Simulation summary

When ordered Al0.75Ga0.25As0.5Sb0.5 [Pm] is calculated with r2SCAN meta-GGA, the V/N is 26 Å³ per atom.
When ordered PdTe0.25Se0.25S1.5 [P1] is calculated with PET-MAD-S 1.6 (machine-learned potential), the V/N is 21 Å³ per atom.
We ran GGA-PBEsol on ordered Hf0.25Zr0.5Ti0.25O2 [I-42m] and found that its V/N is 11 Å³ per atom.
We ran CHGNet 0.3.0 (machine-learned potential) on ilmenite sodium metaantimonate [R-3] and found that its V/N is 14 Å³ per atom. Experiment gives it a volume of 12.92 Å³/atom (diffraction).